C2H3P in #36, pressure: 1.5 GPa
functional: DD-r²SCANH
calculated Eg: 5.40 eV

TaNbN in Cm
functional: r2SCAN meta-GGA
a-axis length: 5.299 Å
cell length b: 9.181 Å
unit cell dimension c: 4.956 Å
ρ: 11.90 g/cc
average nearest-neighbour interatomic distance: 2.152 Å
β (conventional cell): 90.01 °

W2VSe4Te2 in #156, cell parameters taken from TaW2Se4Te2
functional: DFT-LDA
near-Fermi-level density of states (DOS, window half-width ≈ 0.2 eV): 0.358 states/eV per atom
electron spin polarization in an energy window around EF: -8.09 %
highest spin moment of any atom: 0.623 μ_B

Ni3Ba in #166
functional: DFT (PBEsol)
near-Fermi-level density of states (DOS, window half-width ≈ 0.2 eV): 0.920 states/eV per atom
average electron speed at the Fermi level: 2.746 10⁵ m/s

K2NiF4-type RuSr2O4, pressure: 15 GPa
functional: CHGNet 0.3.0 (machine-learned potential)
volume per atom: 12.8 Å^3/atom
observed: RuSr2O4 (I4/mmm) at ambient pressure: volume = 13.75 Å³/atom (diffraction)

PdPtTi2 in Pm, on the lattice of NiPdTi2
functional: rMS-RPBEl
near-Fermi-level density of states (DOS, window half-width ≈ 0.2 eV): 0.869 states/eV per atom
average electron speed at the Fermi level: 3.271 10⁵ m/s

SnGaInPt3La3 in #6, -4.5% biaxial strain in (100), no Poisson relaxation
functional: r2SCAN meta-GGA
near-Fermi-level density of states (DOS, window half-width ≈ 0.2 eV): 0.526 states/eV per atom
strain energy: 77.26 meV atom⁻¹
mean in-plane stress (negative in compression): -13.33 GPa

Al6Pd2Ni2Ca in #38
functional: r²SCAN-L
remark: doubtful: it includes the strain energy of another functional's geometry
ΔEf: -0.62 eV per atom

CrAlCa2F10 in #2, pressure: 3 GPa
functional: MACE-MPA-0 (machine-learned potential)
volume per atom: 13.6 Å^3/atom

CdPb3S4 in #166
functional: PBE0
calculated Eg: 1.59 eV

Al4Cu2Ni in #65, cell parameters taken from IrCu2Al4
functional: HSEsol
bulk modulus K: 107 GPa

AlNi3Ag3 in #160
functional: EAM (force field)
min. optical phonon freq. at Γ (imag. as negative): 37.84 cm^-1

Al4Ge4Te3S in #6
functional: HSE12
calculated lowest direct bandgap: 1.536 eV

Cd3Mg2Ba in #123
functional: DFT (PBEsol)
remark: without LO-TO splitting
highest phonon wavenumber at q = 0 (without LO–TO splitting): 197 cm^-1

Ga2Mn2RhIrHf2 in #115
functional: r2SCAN meta-GGA
volume per atom: 15.8 Å^3/atom

Cu3MoTi4 in #123
functional: r2SCAN meta-GGA
near-Fermi-level density of states (DOS, window half-width ≈ 0.2 eV): 0.784 states/eV per atom
electron spin polarization in an energy window around EF: 0.37 %
highest spin moment of any atom: 0.758 μ_B

PdIrFe4Ge2 in #115
functional: rVV10
near-Fermi-level density of states (DOS, window half-width ≈ 0.2 eV): 0.610 states/eV per atom
electron spin polarization in an energy window around EF: -43.57 %
highest spin moment of any atom: 2.627 μ_B

Nb13LiO33 in #12, [100], [010] shear strain component = +0.75%
functional: HSE06 hybrid DFT
remark: doubtful: the cells may differ in a second way, such as a distortion that only some of them made, so their differences needn't come from the stated change
conduction-band effective mass: 0.84 m_e

AlCu2RhSc4 in #166
functional: PBEsol+DMFT
maximum long-time d-shell magnetic moment in the paramagnetic phase: 0.000 μ_B
largest instantaneous d-shell magnetic moment: 1.176 μ_B
effective mass enhancement: 1.005

Ga4ZnNi3Sr2 in #115
functional: r2SCAN meta-GGA
elastic tensor component C33: 96.73 GPa
elastic tensor component C44: 35.74 GPa
Poisson's ratio from the Hill-averaged bulk and shear moduli: 0.356
longitudinal wave velocity of the polycrystalline aggregate: 4.245 km s⁻¹
vt (polycrystal): 2.007 km s⁻¹
Debye temperature from elastic wave velocities: 255.6 K

KNCO in #160
functional: GW (G0W0@r²SCAN)
calculated Eg: 7.79 eV

PtTa2Si2 in #71
functional: DFT (PBEsol)
calculated Eg: 0.00 eV

Ga4TeS3 in Pm, P1 order with 39% unlike pairs
functional: rev-vdW-DF2
ρ: 4.301 g/cc
average nearest-neighbour interatomic distance: 2.402 Å
a-axis length: 6.452 Å
cell length b: 3.752 Å
unit cell dimension c: 8.289 Å
β (conventional cell): 104.8 °

Ga2Ir2Ge in #164
functional: SCAN
near-Fermi-level density of states (DOS, window half-width ≈ 0.2 eV): 0.343 states/eV per atom

LiAl2TaO6 in R-3
functional: HSE06 hybrid DFT
calculated Eg: 5.95 eV

Al2IrCoBe8 in #115, pressure: 1.5 GPa
functional: r2SCAN meta-GGA
remark: doubtful
conduction-band effective mass: 0.37 m_e

SnCuAuTe3 in #11, cell parameters taken from AgCuSnTe3
functional: vdW-DF2
near-Fermi-level density of states (DOS, window half-width ≈ 0.4 eV): 0.465 states/eV per atom

AlCuSTe in #40
functional: DFT (PBEsol)
remark: doubtful: it relaxed to a cell whose proportions differ from the given one's by over 8%
volume per atom: 22.2 Å^3/atom

Ir
functional: PET-OMat-S (machine-learned potential)
bulk modulus K: 334 GPa
observed: bulk modulus = 370 GPa (polycrystal, 298 K)

MnP-type PdGe in Pnma, at 7.5 GPa
functional: optPBE-vdW
volume per atom: 15.9 Å^3/atom
observed: PdGe (Pnma) at ambient pressure: volume = 15.75 Å³/atom (diffraction)

Ag4Pd4La3 in #71, cell parameters taken from La3Pd4Zn4
functional: r2SCAN meta-GGA
near-Fermi-level density of states (DOS, window half-width ≈ 0.4 eV): 0.447 states/eV per atom
Voigt–Reuss–Hill shear modulus: 22.45 GPa
isotropic Young's modulus in the Voigt–Reuss–Hill (VRH) scheme: 63.47 GPa
Poisson's ratio from the Hill-averaged bulk and shear moduli: 0.413
longitudinal wave velocity of the polycrystalline aggregate: 4.022 km s⁻¹
vt (polycrystal): 1.546 km s⁻¹

SrZrN2 in R-3m
functional: DFT-LDA
remark: without LO-TO splitting
highest phonon wavenumber at q = 0 (without LO–TO splitting): 603 cm^-1